DFT results

B1 magnesia (-0.8% biaxial strain parallel to (001)) was studied in GW (G0W0 from LDA), where its theoretical lowest direct bandgap equals 7.298 eV. Experimentally, unstrained MgO (Fm-3m) has a band gap of 7.8 eV.

Within HSEsol, ordered PbS<sub>0.5</sub>Te<sub>0.5</sub> (R3m) is found to have a theoretical lowest direct bandgap of 1.640 eV.